First-principles data

Formula, Space group, Case, expt., Method, Remark, Result
ordered Ga0.5Al0.5N, "P3m1, trigonal", "(11-20) face, 4.7 Å thick film", -, DFT-PBEsol, -, E_vac − E_VBM 5.5 eV
ordered InAs0.75P0.25, "P-43m, cubic", -, -, DFT-r2SCAN, doubtful, Debye temperature from elastic wave velocities 260.4 K
MgCdSn2O6, "R3, rhombohedral", "Tl substitutional on Cd, 1-in-4 replacement", -, PET-OMat-S (machine-learned potential), -, substitution energy 1.6 eV
B2NP, "R3m, rhombohedral", "(11-20) face, 10.1 Å thick film", -, DFT (LDA), -, surface formation energy 0.8 J/m^2
BaThBr6, Pmma, "Sc substituting for Th, 1 in 4", -, r2SCAN+D3(BJ), -, a-axis lattice constant 9.501 Å; b-axis lattice constant 4.407 Å; cell length c 11.82 Å; average of the 9 shortest interatomic distances from the doping site 3.004 Å; change in average atomic volume -1.144 %
ordered SnS0.5Se1.5, "Pc, monoclinic", "freestanding sheet, 1L nanosheet", -, PET-OMat-S+D3(BJ) (machine-learned potential), -, cleavage energy 0.3 J/m^2
H2NiO2, "P-3m1, trigonal", "freestanding sheet, N = 2 layers", -, LDA+U, -, largest on-site spin moment 1.701 μ_B
ZnGa2S4, -, "(101) film, about 9 Å thick (on the ordered crystal's own axes), with O for the outermost S", -, DFT-PBEsol, -, mean nearest-neighbour (NN) spacing 2.047 Å; thickness d from the bottommost to the topmost atom 7.128 Å; nearest-neighbour distance from a substitution site to the rest of the slab 1.741 Å
CoC2N2S2, C2/m, -, "a = 10.612, b = 3.709, c = 6.14 Å (1.5 K, neutron powder diffraction, on the paper's own axes)", rVV10, -, a-axis lattice constant 10.29 Å; b-axis lattice constant 3.650 Å; cell length c 5.943 Å
Ga3Al2PSb2As2, "Cm, monoclinic", -, -, DFT-PBE, -, "harmonic average of the effective mass of holes over crystal directions 0.267 m_e; energy of mixing ΔE_mix (reference states: Ga3Al2PAs4 and Ga3Al2PSb4, both in space group Cm) 14.55 meV/atom"
Zr3CN2, "P21/m, monoclinic", -, -, optB88-vdW, doubtful: it includes the strain energy of another functional's geometry, formation energy per atom -1.7 eV atom⁻¹
Fe2Ni3Al5, "C2/m, monoclinic", -, -, DFT-PBE, -, D(E) averaged from about 0.2 eV below to about 0.2 eV above EF 0.489 states/eV per atom
Sc3AlN4, R-3m, "(11-20) surface, 7.8 Å film", -, DFT-r2SCAN, doubtful: it includes the strain energy of another functional's geometry, surface formation energy 2.9 J/m^2
KNaTe, "Pnma, orthorhombic", "(001) face, 18.5 Å thick film", -, DFT-r2SCAN, -, CBM depth below vacuum 1.2 eV
MgCdSn2Si4O12, "C2, monoclinic", -, -, DFT-r2SCAN, -, volume per atom 12 A^3/atom
WC-type NbN, "P-6m2, hexagonal", -, "NbN (Fm-3m): band gap = 0 eV (a metal, no gap)", rev-vdW-DF2, -, calculated band gap 0.0 eV
ordered In0.5Al0.5As, "P-3m1, trigonal", "(10-10) face, 13.3 Å thick film", -, PBEsol+D3(BJ), -, E_vac − EF 5.1 eV
Sr3AsBr3, "Pm-3m, cubic", "neutral antisite Br on the As sublattice, 28-atom host supercell, chemical potentials taken from the elemental phases", -, PET-OMat-S+D3(BJ) (machine-learned potential), -, E_f 0.4 eV
hexagonal Na3Bi, "P63/mmc, hexagonal", "(0001) face, 19.2 Å thick film", -, HSEsol, -, E_vac − E_VBM 3.2 eV
ZrSn2S4Se2, P3m1, "Hf substituting for Zr, 1 in 4", -, PBE+D3(BJ), -, a-axis lattice constant 3.703 Å; cell length c 17.61 Å; average of the 6 shortest interatomic distances from the doping site 2.607 Å; change in average atomic volume -0.030 %
NbWO4, P-6m2, under +1.5% of biaxial strain in the (0001) plane, -, PBE+D3(BJ), doubtful, D(E) averaged from about 0.4 eV below to about 0.4 eV above EF 0.327 states/eV per atom
ZrSSe, "P-3m1, trigonal", "freestanding sheet, N = 2 layers", -, revPBE, -, E_vac − E_VBM 6.3 eV
AlBAsSb, "R3m, rhombohedral", "neutral H interstitial defect, supercell of 28 atoms", -, DFT-r2SCAN, -, net spin magnetisation per cell 1 μ_B; largest on-site spin moment 0.269 μ_B
chalcopyrite ZnGeAs2, "I-42d, tetragonal", -, "a = 5.67, c = 11.15 Å", DFT-PBEsol, -, a-axis lattice constant 5.660 Å; cell length c 11.20 Å
thortveitite-type Mg2As2O7, "C2/m, monoclinic", "(110) face, 10.3 Å thick film", -, DFT-PBE, "doubtful: the cells may differ in a second way, such as a distortion that only some of them made, so their differences needn't come from the stated change", CBM depth below vacuum 4.5 eV
HfSiO4, "I-4m2, tetragonal", "(100) face, 5.6 Å thick film", -, DFT-PBE, -, E_vac − E_VBM 5.9 eV
ordered Cd0.5Zn0.5Cl2, "C2/m, monoclinic", -, -, MACE-MPA-0+D3(BJ) (machine-learned potential), without LO-TO splitting, top zone-centre optical mode 244 1/cm
Ga4SnSiO10, "Amm2, orthorhombic", "neutral O-site vacancy (site 4 of 6), supercell of 48 atoms", -, PBE+D3, -, calculated largest Eg near the Fermi energy 1.581 eV; calculated energy separation between the highest filled and lowest empty states 1.581 eV
ordered In0.5Ga0.5N, "P3m1, trigonal", "(11-20) face, 5.0 Å thick film", -, DFT-PBEsol, -, surface formation energy 1.5 J/m^2
NaLaO2, "I41/amd, tetragonal", "(001) face, 11.4 Å thick film", -, HSE06@PBE, -, E_vac − E_VBM 4.3 eV
zinc-blende GaN, -, -, "C11 = 285 GPa (4.7 K, picosecond acoustics); GaN (F-43m): Young's modulus = 293 GPa (film, Berkovich nanoindentation), C12 = 149 GPa (film, 515 nm, 295 K, surface Brillouin scattering), C44 = 157.7 GPa (film, 515 nm, 295 K, surface Brillouin scattering); GaN (P63mc): Poisson's ratio = 0.23 (biaxial strain, survey of literature data, x-ray lattice strain); GaN (hexagonal, P63mc): shear modulus = 121 GPa (Voigt average of measured single-crystal stiffnesses)", GFN1-xTB (tight binding), -, G_Hill 54.46 GPa; aggregate Young's modulus Y (VRH) 137.8 GPa; C11 148.1 GPa; C12 72.66 GPa; C44 69.67 GPa; Voigt-Reuss-Hill Poisson ratio ν_VRH 0.265
Rb2SrZnF6, "P4/mmm, tetragonal", -, -, DFT-PBEsol, -, a-axis lattice constant 4.519 Å; cell length c 8.593 Å; crystal density 4.145 g/cm³; mean nearest-neighbour (NN) spacing 2.288 Å; average distance d_avg from Sr to the 6 nearest atoms 2.307 Å